| compound | space group | system | method | remark | result | expt. |
|---|---|---|---|---|---|---|
| Ga3Al2N5 | I-4m2 | +1% uniaxial strain along [100] | GGA-PBE | - | energy relative to the unstrained cell 0.863 meV/atom; uniaxial stress, positive in tension 2.664 GPa | - |
| B₃Al₂As₅ | C2 | - | PBE+D3(BJ) | - | calculated smallest direct gap 1.621 eV | - |
| alpha-tungsten carbide | - | - | r²SCAN | - | elastic constant C33 993.3 GPa; elastic constant C44 315.8 GPa; Poisson's ratio (Hill average) 0.205; longitudinal speed of sound in a polycrystal 7.156 km/s; transverse speed of sound in a polycrystal 4.361 km/s; elastic Debye temperature 656.6 K | C33 972 GPa (single crystal, ultrasonic pulse-echo), C44 328 GPa (single crystal, ultrasonic pulse-echo), Poisson's ratio 0.22 (298 K), longitudinal speed of sound 7.18 km/s (ceramic, 98.5% dense, sound velocity measurement), transverse speed of sound 4.18 km/s (ultrasonic), Debye temperature 493 K (calorimetric) |
| SrMg | Pm3̄m | under 1 GPa pressure | DFT-LDA | without LO-TO splitting | highest zone-center phonon frequency 187 cm-1 | - |
| LaYScAlO₆ | R3 | +2.4% (101̄0) biaxial strain | PET-MAD-S 1.6 (machine-learned potential) | - | volume 12 Å³/atom | - |
| Ru₂Ir | P3̄m1 | - | PET-OMat-S (machine-learned potential) | - | formation energy 0.0 eV/atom | - |
| Fe₄Co₂PtNi | Amm2 | -1.2% uniaxial strain parallel to [100] | GGA-PBEsol | - | lattice constant a 2.673 Å; lattice constant b 5.655 Å; lattice constant c 12.18 Å; density 10.73 g/cm³; mean distance to the nearest neighbour 2.421 Å; shortest distance from Co to its first shell of neighbours 2.386 Å | - |
| B2 TiRu | Pm-3m | +3% uniaxial strain along [001] | GGA-PBEsol | - | density of states within about 0.2 eV of the Fermi level 0.270 states/eV per atom; mean Fermi velocity 6.447 10⁵ m/s; uniaxial stress, positive in tension 9.867 GPa | - |
| SnSi₂O₆ | C222 | - | GGA-PBEsol | - | mean electron effective mass 0.62 m_e | - |
| magnesium plumbide | Fm3̄m | - | AM05 | - | longitudinal speed of sound in a polycrystal 3.758 km/s; transverse speed of sound in a polycrystal 2.161 km/s; elastic Debye temperature 237.8 K | Debye temperature 275 K (from elastic constants, from measured elastic constants) |
| Eu₃Sm₂Sb₃ | P6₃/mcm | - | PBE+U | - | formation energy -0.9 eV/atom | - |
| cubic CsSnI3 | Pm-3m | - | AM05 | - | calculated smallest direct gap 0.323 eV | - |
| tantalum carbide | P6₃/mmc | - | GGA-PBEsol | - | density 12.43 g/cm³; mean distance to the nearest neighbour 2.126 Å; lattice constant a 3.682 Å; lattice constant c 4.392 Å; mean distance from the Ta site to its 4 nearest neighbours 2.143 Å | TaC (Fm-3m): density 14.48 g/cm³ (theoretical (fully dense)) |
| scotlandite (lead sulfite) | - | +1.5% (010) biaxial strain | GGA-PBEsol | - | mean electron effective mass 0.64 m_e | - |
| InAuS3 | C2/c | +2.4% biaxial strain in the (100) plane | GGA-PBE | - | lattice constant a 5.331 Å; lattice constant b 12.41 Å; lattice constant c 7.590 Å; density 5.723 g/cm³; mean distance to the nearest neighbour 2.426 Å; shortest distance from In to its first shell of neighbours 2.589 Å | - |
| RbGaSiO₄ | P6₃ | - | DFT-LDA | - | mean electron effective mass 0.44 m_e | - |
| Cu₃Se₂ | P4̄2₁m | +2.25% (001) biaxial strain | GGA-PBEsol | - | volume 17 Å³/atom | unstrained Cu3Se2 (P-421m): volume 17.54 Å³/atom (diffraction) |
| ordered Mg₀.₂₅Zn₀.₇₅O | Cm | - | r²SCAN | - | energy relative to the Pc order -0.261 meV/atom | - |
| ordered NaPbCl₁.₅I₁.₅ | P4̄m2 | - | PBEsol+D3(BJ) | doubtful | mean electron effective mass 0.33 m_e | - |
| SnWS3Se | P3m1 | - | r²SCAN+rVV10 | - | density of states within about 0.2 eV of the Fermi level 0.248 states/eV per atom | - |
| AgCuPdAl | F4̄3m | - | GGA-PBEsol | - | density 8.999 g/cm³; mean distance to the nearest neighbour 2.634 Å; lattice constant a 6.082 Å; mean distance from the Al site to its 8 nearest neighbours 2.634 Å | - |
| Co₃Pd₄Ni₃ | Cm | -0.8% uniaxial strain parallel to [100] | EAM (force field) | - | energy relative to the unstrained cell 0.213 meV/atom; uniaxial stress, positive in tension -0.660 GPa | - |
| Hf₂TiN₃ | C2/c | - | GGA-PBE | - | formation energy -1.7 eV/atom | - |
| Li₆CoAs₂ | P6̄2m | - | PET-OMat-S (machine-learned potential) | - | shear modulus (Hill average) 16.73 GPa; Young's modulus (Hill average) 44.01 GPa; elastic constant C11 84.67 GPa; elastic constant C12 28.38 GPa; elastic constant C13 7.18 GPa; elastic constant C33 102.8 GPa | - |
| ordered KCdP₀.₅Sb₀.₅ | P3m1 | - | GGA-PBE | - | formation energy -0.3 eV/atom | - |
| GeTi3O8 | P312 | -3% uniaxial strain along [0001] | rigid-ion Morse (force field) | doubtful | lowest optical phonon at the zone centre (negative if imaginary) -33.67 cm⁻¹ | - |
| LuAlO3 | R3c | - | r²SCAN | doubtful | hole mass (harmonic mean over directions) 0.922 m_e | - |
| ordered Ge₀.₇₅Si₀.₂₅O₂ | P2/m | +1.6% uniaxial strain parallel to [001] | PET-OMat-S (machine-learned potential) | - | volume 9 Å³/atom | - |
| theta-alumina | C2/m | +4.5% uniaxial strain parallel to [010] | PBE0@PBE | - | calculated smallest direct gap 6.915 eV | unstrained Al2O3 (α (corundum), R-3c): band gap 9.0 eV (approximate value) |
| Hg₂ZnTe₃ | Imm2 | +1.5% (010) biaxial strain | PET-OMAD-S+D3(BJ) (machine-learned potential) | - | volume 31 Å³/atom | - |
| antifluorite Li2Se | Fm-3m | - | GGA-PBE | - | lowest optical phonon at the zone centre (negative if imaginary) 272.4 cm⁻¹; mean electronic relative permittivity 4.348; long-wavelength refractive index (mean over directions) 2.085; birefringence (extraordinary less ordinary index) 0.000 | - |
| Cs₂GeI₆ | Fm3̄m | -3.6% uniaxial strain parallel to [110] | GGA-PBEsol | without LO-TO splitting | highest zone-center phonon frequency 167 cm-1 | - |